Formula	Space group	System	experiment	Functional	Remark	Result
tetragonal Hg2SeTe	P-4m2, #115	-4.5% uniaxial strain along [001], other dimensions held	-	MACE-MPA-0 (machine-learned potential)	-	elastic strain energy 9.789 meV per atom; uniaxial normal stress (compression negative) -2.045 GPa
trigonal Al2Ge2Se5	P-3m1, #164	-	-	LDA	-	enthalpy of formation -0.54 eV per atom
monoclinic CdMg3O4	Cm, #8	+1.8% shear strain between [010] and [001]	-	PBE0@PBE	-	calculated energy band gap 3.95 eV
AgCl6InRb2 double perovskite	-	-0.5% biaxial strain in the (001) plane	-	PET-OMat-S+D3(BJ) (machine-learned potential)	-	elastic strain energy 0.237 meV per atom; mean in-plane normal stress in the tension-positive convention -0.281 GPa
BiP6	C2/m	-	-	MACE-MPA-0 (machine-learned potential)	-	volume 20.5 Å³ per atom
orthorhombic B2Fe3Ni	Fmm2, #42	-1% biaxial strain in the (001) plane	-	PBEsol	-	magnetic moment per atom 0.90 μB/atom
monoclinic sodium chromium oxide (NaCrO2)	C2/m, #12	at 4.5 GPa	-	PBE	-	maximum atom-resolved spin moment 2.711 μ_B
tetragonal GaInTe2	I4/mcm, #140	+1.2% biaxial strain in the (001) plane	-	PBEsol	-	calculated energy band gap 0.00 eV
orthorhombic ruthenium diphosphide (RuP2)	Pnnm, #58	on the lattice of RuAs2	-	r2SCAN0	-	calculated minimum direct band gap 2.434 eV
monoclinic AlAsGa4PSb3	Cm, #8	+3% uniaxial strain along [001]	-	PET-MAD-S 1.6+D3(BJ) (machine-learned potential)	-	elastic strain energy 7.587 meV per atom; uniaxial normal stress (compression negative) 3.204 GPa
tetragonal CNNbTa	P4/mmm, #123	-2.4% biaxial strain in the (100) plane	-	revPBE	-	DOS within ~0.2 eV of E_F 0.392 states/eV per atom; ⟨v_F⟩ 8.749 10⁵ m/s
baddeleyite-type NbNO	P21/c	+3% biaxial strain in the (001) plane, other dimensions held	-	PBE	doubtful	harmonic mean of the directional hole effective masses 1.161 mₑ
MnCo2	P-3m1	-	-	LDA	-	theoretical density 9.833 g/cc; average distance from each atom to its closest neighbor 2.380 Å; cell length a 2.393 Å; c lattice constant 5.882 Å; mean distance between the cobalt site and the 12 closest atoms 2.401 Å
tetragonal CMnY	P4/nmm, #129	-	-	PBEsol	-	DOS within ~0.2 eV of E_F 0.913 states/eV per atom; polycrystalline shear modulus in the Voigt-Reuss-Hill approximation 51.44 GPa; polycrystalline Young's modulus (Hill) 133.5 GPa; C11 229.5 GPa; C12 88.03 GPa; C13 64.80 GPa
orthorhombic Ni3Pd	Cmmm, #65	-	-	MEAM (force field)	-	polycrystalline shear modulus in the Voigt-Reuss-Hill approximation 77.31 GPa; polycrystalline Young's modulus (Hill) 203.8 GPa
face-centered cubic metallic rhodium	-	-	volume 13.75 Å³/atom (diffraction)	LAK	-	volume 14.5 Å³ per atom
VMoSe3Te	P3m1	-	-	LDA	doubtful: it includes the strain energy of another functional's geometry	enthalpy of formation -0.59 eV per atom
cubic Rh4YZr	F-43m, #216	at 15 GPa	-	PBEsol	-	cell length a 7.211 Å; theoretical density 10.48 g/cc; average distance from each atom to its closest neighbor 2.696 Å; mean distance between the rhodium site and the 6 closest atoms 2.550 Å
tetragonal CrN3NbZr	I4mm, #107	+1% biaxial strain in the (001) plane, other dimensions held	-	PBE	-	magnetic moment per atom 0.00 μB/atom
monoclinic C2Hf3N3Zr2	Cm, #8	+3% biaxial strain in the (100) plane, other dimensions held	-	PET-OMAD-S (machine-learned potential)	-	elastic strain energy 35.38 meV per atom; mean in-plane normal stress in the tension-positive convention 14.92 GPa
hexagonal HfSSe	P-6m2, #187	-	-	LDA	doubtful	DOS within ~0.2 eV of E_F 0.187 states/eV per atom
Bi5SbSeTe8	-	isolated sheet	-	MS2	-	E_vac − E_CBM 4.48 eV
trigonal SSe3SnZr	P3m1, #156	-2.4% biaxial strain in the (0001) plane	-	r2SCAN+D3(BJ)	-	harmonic mean of the directional hole effective masses 0.493 mₑ; elastic strain energy 14.11 meV per atom; mean in-plane normal stress in the tension-positive convention -3.843 GPa
InGaAl2N4	P-42m	+4.5% shear strain between [110] and [001]	-	r2SCAN+D3(BJ)	-	total (electronic + ionic) dielectric constant 9.5